{"compound": "IrMnO4", "space_group": "P2/m", "method": "MS-B86bl", "remark": "doubtful: it includes the strain energy of another functional's geometry", "energy relative to the P21 phase [meV atom⁻¹]": -0.62}
{"compound": "Ba2CuSi2O7", "space_group": "P-421m", "system": "at 2 GPa", "method": "r2SCAN+rVV10", "calculated band gap [eV]": 1.28}
{"compound": "SmOF (samarium oxide fluoride)", "space_group": "P4/nmm", "method": "PBEsol", "magnetization M [μ_B/atom]": 1.67}
{"compound": "VBSbO", "space_group": "P4/nmm", "method": "r2SCAN", "spectral reflectance at 589 nm [%]": 43.31, "refractive index n (λ = 589 nm)": 3.455, "k at 589 nm": 2.129, "refractive index n (λ = 193 nm)": 1.538, "k at 193 nm": 1.857}
{"compound": "Co3Pt2Mn", "space_group": "C2/m", "system": "under uniaxial strain of +0.75% in the [010] direction", "method": "PET-OMat-S (machine-learned potential)", "atomic volume [Å^3/atom]": 12.1}
{"compound": "PdK2H6", "space_group": "Fm-3m", "method": "PET-MAD-S 1.6 (machine-learned potential)", "longitudinal sound velocity vl (polycrystalline) [km s⁻¹]": 3.770, "transverse acoustic velocity vT in polycrystalline form [km s⁻¹]": 2.250, "Debye temperature derived from elastic moduli [K]": 302.9}
{"compound": "UAsSe", "space_group": "I4/mmm", "method": "N12-SX", "magnetization M [μ_B/atom]": 0.70, "measured": "UAsSe (P4/nmm): saturation moment per atom = 0.43 μB (4.2 K, spontaneous moment from easy-axis magnetisation)"}
{"compound": "InPtU", "space_group": "P-62m", "method": "HSE06", "magnetization M [μ_B/atom]": 0.72, "measured": "saturation moment per atom = 0.0833 μB (Fe2P type, polycrystal, 4.2 K, spontaneous moment)"}
{"compound": "Ni5B2", "space_group": "Cmmm", "system": "spins ferromagnetic", "method": "r2SCAN", "atomic volume [Å^3/atom]": 9.1}
{"compound": "BaRbP", "space_group": "F-43m", "method": "PBEsol", "remark": "without LO-TO splitting", "highest Γ-point phonon frequency [cm⁻¹]": 168}
{"compound": "AlGaRh2Zr2", "space_group": "P-6m2", "method": "optPBE-vdW", "atomic volume [Å^3/atom]": 16.9}
{"compound": "CrN (chromium(III) nitride)", "space_group": "I4/mmm", "method": "PET-OMat-S (machine-learned potential)", "Voigt–Reuss–Hill shear modulus [GPa]": 135.2, "E_Hill [GPa]": 330.2, "Hill-averaged Poisson ratio": 0.221, "longitudinal sound velocity vl (polycrystalline) [km s⁻¹]": 7.783, "transverse acoustic velocity vT in polycrystalline form [km s⁻¹]": 4.658, "Debye temperature derived from elastic moduli [K]": 743.4, "measured": "CrN (Fm-3m): Young's modulus = 400 GPa (298 K), Poisson's ratio = 0.22 (film)"}